Computed values

| formula | symmetry | case | functional | remark | result | observed |
|---|---|---|---|---|---|---|
| GaSe | P-6m2 | (10-17) surface | r2SCAN+rVV10 | perhaps lowered by a distortion | surface energy 0.72 J/m² | - |
| RbRhS₂ | R3̄m, No. 166 | - | r2SCAN+rVV10 | - | volume 20.8 Å³ per atom | - |
| CuCrS₂ | R3m, No. 160 | - | r2SCAN+rVV10 | - | shear modulus 48 GPa; Young's modulus 124 GPa | - |
| CdSc₂O₄ | Fd3̄m, No. 227 | carriers: electrons, per-atom: 0.1 | DFT-r2SCAN | - | superconducting temperature with 0.1 electrons per atom in r2SCAN 12.8 K; superconducting temperature by anisotropic theory with 0.1 electrons per atom in r2SCAN 19.1 K; electron-phonon coupling λ with 0.1 electrons per atom in r2SCAN 0.97; logarithmic mean energy of the phonons that couple with 0.1 electrons per atom in r2SCAN 17.3 meV | - |
| BiGaGe₂Te₆ | R3, No. 146 | temperature: 600, bands: hse06, carriers: holes, doping: 19 | strained cells' stresses (r2SCAN+rVV10) | - | longitudinal modulus, as AMSET was given it 47 GPa | - |
| GeAsSe | Pnna, No. 52 | - | r2SCAN's bands fitted to HSE06's (with spin-orbit coupling) | - | band gap of the bands used, in HSE06 with spin-orbit coupling 1.94 eV | - |
| Ga2Te5 | I4/m | temperature: 300 | r2SCAN+rVV10 | - | lattice thermal conductivity along c at 300 K by the Boltzmann equation in r2SCAN 4.31 W/(m K) | - |
| LiZr₂Rh₂CuPbSn | R3m, No. 160 | temperature: 600, bands: hse06, carriers: holes, doping: 19 | strained cells' levels (r2SCAN, without spin-orbit coupling) | - | holes' deformation potential 1.3 eV | - |
| In₄S₅ | I4/m, No. 87 | - | DFT-r2SCAN | - | magnetic moment 0.00 μB per atom | - |
| BaRu₄B₄ | P4₂/n, No. 86 | - | DFT-r2SCAN | - | density 8.25 g/cm³; energy above competing phases 74 meV/atom; cohesive energy 6.06 eV/atom; states at Fermi level 0.73 per eV per atom | - |
| NaSbTe₂ | R3̄m, No. 166 | - | DFT-HSE06 | - | calculated band gap 1.16 eV | NaSbTe2 (alloy, Fm-3m): band gap = 0.47 eV |
| Y₂BiGaO₅ | P6̄m2, No. 187 | - | DFT-r2SCAN | - | magnetic moment 0.00 μB per atom | - |
| La₄Ga₆O₁₅ | Cm, No. 8 | - | DFT-r2SCAN | - | formation energy -2.77 eV per atom | - |
| Cu₂HgSiTe₄ | I4̄, No. 82 | - | DFT-HSE06 | - | calculated band gap 1.03 eV | - |
| PdAgAu | Cmmm | (311) surface | DFT-r2SCAN | - | work function 4.92 eV | - |
| Re₃CoOs | P2₁/m, No. 11 | - | r2SCANh | the magnetic order is undecided | largest atomic moment 1.56 μB; magnetisation 0.20 T; lead of parallel spins over the best other order 3 meV per magnetic atom | - |
| SnNb₃O₈ | Pmmm, No. 47 | - | DFT-r2SCAN | - | magnetic moment 0.00 μB per atom | - |
| Co₂AlB₂ | Cmmm, No. 65 | - | DFT-r2SCAN | - | formation energy -0.26 eV per atom | - |
| Si₃F₁₀ | P1, No. 1 | - | r2SCAN with independent particles and HSE06's gap | - | Abbe number 7.5; electronic permittivity by independent particles 1.78; limiting solar efficiency of a film 500 nm thick 3.2 %; absorption coefficient at 589 nm 0.00 per μm | - |
| normal spinel Mg₂SnO₄ | - | (310) facet | DFT-r2SCAN | - | surface energy 1.85 J/m² | - |
| NaLi₂Sn | Fm3̄m, No. 225 | - | r2SCAN, for the best-conducting or the mean polarisation | - | energy of the lowest plasmon for the best-conducting or the mean polarisation 1.96 eV | - |
| Cs₂GeI₂Cl₂ | Cmcm, No. 63 | - | r2SCAN+rVV10 | - | formation energy -1.51 eV per atom | - |
| V₇SbO₂₀ | P1, No. 1 | - | r2SCAN+rVV10 | - | shear modulus 76 GPa; Young's modulus 191 GPa | - |
| CsAlSi₇P₂ | P2₁/m, No. 11 | - | DFT-HSE06 | - | calculated least direct gap 0.83 eV; density 2.86 g/cm³; energy above competing phases 66 meV/atom | - |
| TiWO₄ | Cmcm, No. 63 | (021) facet | r2SCAN+rVV10 | - | work function 5.15 eV | - |
| Ge4SbPTe4 | R3m | - | DFT-HSE06 | - | calculated least direct gap 0.70 eV | - |
| KAl₂GeAs | P6₃mc, No. 186 | temperature: 300 | r2SCAN+rVV10 | - | lattice thermal conductivity along c at 300 K by the Boltzmann equation in r2SCAN 1.90 W/(m K) | - |
| SrGd₂O₄ | Pnma, No. 62 | - | DFT-r2SCAN | - | largest atomic moment 6.85 μB; magnetisation 0.00 T; lead of parallel spins over the best other order -3 meV per magnetic atom | ordered moment = 6.8 μB (for Gd, 1.6 K, powder neutron diffraction) |
| Mg₃Ir₂ | I4/mmm, No. 139 | start: r²SCAN | G0W0 from r2SCAN | - | lifetime of electrons at 2 eV by G0W0 7.3 fs; inelastic mean free path of electrons at 2 eV by G0W0 5.2 nm; lifetime of holes at 2 eV by G0W0 3.1 fs; inelastic mean free path of holes at 2 eV by G0W0 0.9 nm; inelastic mean free path of electrons at 5 eV by G0W0 1.9 nm | - |
| Na₂YSbO | P4/mmm, No. 123 | - | DFT-r2SCAN | - | volume 19.7 Å³ per atom | - |
| Ga₂AlP₃ | P3m1, No. 156 | - | the Wannier-Mott model (on r2SCAN's masses and permittivity) | by the Wannier-Mott model | calculated binding energy of the exciton that the optical gap counts 0.02 eV | - |
| Ti₃SnO₈ | P2/m, No. 10 | (101) facet | DFT-r2SCAN | - | ionization energy 8.15 eV | - |